Highest zone-center phonon (calculated without LO-TO splitting): calculated and measured

### NaCrSi2O6 pyroxene
| source | value | notes |
|---|---|---|
| expt. | 1055 cm⁻¹ | powder, 295 K, Raman scattering |
| r2SCAN+U | 1059 cm⁻¹ | calculated |

### rock-salt AgCl (Fm-3m)
| source | value | notes |
|---|---|---|
| expt. | 119 cm⁻¹ | 25 K, far-infrared reflection |
| expt. | 105 cm⁻¹ | 290 K, far-infrared reflection |
| DFT (r2SCAN) | 115.5 cm⁻¹ | calculated |
| DFT (PBEsol) | 117.2 cm⁻¹ | calculated |
| DFT (LDA) | 131.5 cm⁻¹ | calculated |

### orthorhombic Bi2Se3
| source | value | notes |
|---|---|---|
| expt. | 170 cm⁻¹ | orthorhombic Pnma (guanajuatite), 10 K, Raman spectroscopy |
| r2SCAN+rVV10 | 193 cm⁻¹ | calculated |

### CsAlCl4 (Pnma)
| source | value | notes |
|---|---|---|
| expt. | 503 cm⁻¹ | Raman |
| r2SCAN+rVV10 | 528 cm⁻¹ | calculated |

### Ca3Fe2Si3O12 (Ia-3d)
| source | value | notes |
|---|---|---|
| expt. | 995 cm⁻¹ | andradite, highest Raman-active band, Raman spectroscopy |
| r2SCAN+U | 992 cm⁻¹ | calculated |

### spinel Fe2GeO4
| source | value | notes |
|---|---|---|
| expt. | 756 cm⁻¹ | Raman |
| DFT (r2SCAN) | 715 cm⁻¹ | calculated |
| r2SCAN+U | 739 cm⁻¹ | calculated |

### β-AgVO3 (Cm)
| source | value | notes |
|---|---|---|
| expt. | 947 cm⁻¹ | powder, 295 K, Raman spectroscopy |
| DFT (r2SCAN) | 904 cm⁻¹ | calculated |
| hybrid DFT (HSE06) | 1004 cm⁻¹ | calculated |

### La2CoMnO6 (P21/c)
| source | value | notes |
|---|---|---|
| expt. | 642 cm⁻¹ | polycrystal, 295 K, Raman |
| expt. | 646 cm⁻¹ | polycrystal, 300 K, Raman |
| r2SCAN+U | 629 cm⁻¹ | calculated |